First-principles data

With PBE+SOC, we obtain for gallium(III) phosphide(110) (5.8 Å thick layer) a calculated direct band gap of 0.838 eV. In the lab, bulk GaP (F-43m) shows a smallest direct gap of 2.78 eV (298 K, at zone centre).
Calculations on β-silver(I) telluride(001) (P2_1/c) (11.4 Å thick layer) with PBEsol yield an average nearest-neighbour interatomic distance of 2.753 Å, a slab thickness d between the centres of the outermost atoms of 9.267 Å and a closest atom–atom distance of 2.696 Å.
With PBE, we obtain for O_F in rutile magnesium fluoride (biaxial ε_∥ = +1.5% on (001), doping level 1/16) a net magnetic moment of the simulation cell (spin only) of 1 μ_B and a highest spin moment of any atom of 0.722 μ_B.
With PBEsol, we obtain for FeAl (Pm-3m) a magnetic moment per atom of 0.4 μ_B/atom.
With PBEsol, we obtain for GeSi2Sn(110) (P4/mmm) (13.6 Å thick layer) (remark: doubtful: it includes the strain energy of another functional's geometry) a γ_surf of 0.5 J/m².
Calculations on a neutral Se-on-Te antisite (site 4 of 5) in Sb6SeTe8 (Cm) (30-atom cell, from the pure elements) with PET-MAD-S 1.6 (machine-learned potential) (remark: doubtful: it includes the strain energy of another functional's geometry) yield a formation energy E_f of -0.2 eV.
With PBE+D2, we obtain for a sheet of Ge3H an EA of 4.0 eV.
With PBE, we obtain for the (010) surface of HfTiSi4 (Amm2) (5.4 Å film) a γ_surf of 2.0 J/m².
With PBEsol, we obtain for Zn substituting for Al in SiAl2 (I4/mmm) (1 in 18) (remark: doubtful: it includes the strain energy of another functional's geometry) a substitutional energy of 0.2 eV.
Calculations on V_Be⁰ (3-fold site) in BaBe3O4 (P-62c) (supercell of 64 atoms) with RPBE yield a net magnetic moment of the simulation cell (spin only) of 2 μ_B and a highest spin moment of any atom of 0.504 μ_B.
With PET-MAD-S 1.6 (machine-learned potential), we obtain for V_Ru⁰ in Heusler AlNbRu2 (32-atom host supercell, chemical potentials taken from the elemental phases) a formation energy E_f of 2.2 eV.
With HSE06@PBE, we obtain for SnGeSe2 (Pmc21) a calculated direct band gap of 1.389 eV.
Calculations on Ti3Nb3Bi2 (R32) with PBEsol yield a N(E) within ~0.2 eV of E_F of 1.332 states/eV per atom, a Voigt–Reuss–Hill shear modulus of 23.38 GPa, a Young's modulus (Voigt–Reuss–Hill average) of 66.51 GPa, a C11 of 170.5 GPa, a C12 of 133.6 GPa and a C13 of 125.4 GPa.
Calculations on neutral interstitial vanadium in GeHf2SiV2 (P4mm) (24-atom host supercell, chemical potentials taken from the elemental phases) with PBE (remark: doubtful) yield a formation energy E_f of 4.9 eV.
With MACE-MPA-0 (machine-learned potential), we obtain for Li2CdGeO4 (Pmn21) a K_0 of 79 GPa.
With PBEsol, we obtain for As_Se (next to 3 Ge) in a sheet of GeSb2Se4 (1 out of 16) a substitutional energy of 1.1 eV.
With PBEsol, we obtain for Pd_i⁰ in PbPd2Y2 (P4/mbm) (supercell of 30 atoms) a N(E) within ~0.4 eV of E_F of 0.528 states/eV per atom.
Calculations on Cd4HgSSe5Zn (P1) with r2SCAN yield a D_calc of 5.799 g/cm^3, an average nearest-neighbour interatomic distance of 2.546 Å, a unit cell dimension a of 8.155 Å, a cell parameter along the b axis of 8.517 Å, a c of 10.98 Å and a mean separation ⟨d⟩ between mercury and its 4 closest neighbors of 2.675 Å.
With PBEsol, we obtain for C2GeSi3(100) (Imm2) (9.6 Å thick layer) an average nearest-neighbour interatomic distance of 1.952 Å, a slab thickness d between the centres of the outermost atoms of 9.438 Å and a closest atom–atom distance of 1.799 Å.
Calculations on CaO6PbRu2 (I-42m) with PBE yield a N(E) within ~0.4 eV of E_F of 0.562 states/eV per atom, a spin polarisation of the electronic states near the Fermi level of -31.93 % and a highest spin moment of any atom of 1.187 μ_B.
With PET-MAD-S 1.6 (machine-learned potential), we obtain for Ga_As⁰ in AlAsGa3N3 (P3m1) (32-atom host supercell, chemical potentials taken from the elemental phases) a formation energy E_f of 0.0 eV.
With rev-vdW-DF2, we obtain for a sheet of SSnTe (P3m1) (2-layer) a N(E) within ~0.2 eV of E_F of 0.410 states/eV per atom.
Calculations on N2NbTa (P-6m2) with LDA yield a N(E) within ~0.4 eV of E_F of 0.101 states/eV per atom.
Calculations on CCrHf2N2 (P3m1) with PET-OMat-S (machine-learned potential) yield a Voigt–Reuss–Hill shear modulus of 139.3 GPa, a Young's modulus (Voigt–Reuss–Hill average) of 346.5 GPa, a C11 of 462.2 GPa, a C12 of 154.6 GPa, a C13 of 131.5 GPa and a C33 of 308.5 GPa.
With PBE, we obtain for magnesia an atomic volume of 10 Å³ per atom. Experimentally, it has a volume of 9.33 Å³/atom (298 K, diffraction).
Calculations on AuPdZn2(110) (Fm-3m) (4.4 Å thick layer) with PBE (remark: doubtful) yield a N(E) within ~0.2 eV of E_F of 0.329 states/eV per atom.
Calculations on Co2InSb (P2_1) with PET-OMat-S (machine-learned potential) yield a K_0 of 112 GPa.
Calculations on PdNi (R-3m) with PBEsol yield a N(E) within ~0.2 eV of E_F of 1.584 states/eV per atom, an average Fermi velocity of 2.928 10⁵ m/s, a spin polarisation of the electronic states near the Fermi level of -76.44 % and a highest spin moment of any atom of 0.804 μ_B.
With PBE, we obtain for As4In8N3P (R3m) a calculated E_gap of 0.0 eV.
Calculations on Sb_Ge in GeN2OSi (P2_1) (1 out of 6) with PBE yield a net magnetic moment of the simulation cell (spin only) of 0.999 μ_B and a highest spin moment of any atom of 0.201 μ_B.
Calculations on Al9NbTa2(100) (C2/m) (20.4 Å thick layer) with LDA yield a γ_surf of 1.9 J/m².
With PBE, we obtain for V_Cu⁰ (site 3 of 4) in Cu7InO4 (C2/m) (supercell of 24 atoms) an average outward breathing displacement of the defect's nearest neighbours of 0.140 Å and a maximum host-atom displacement of 0.177 Å.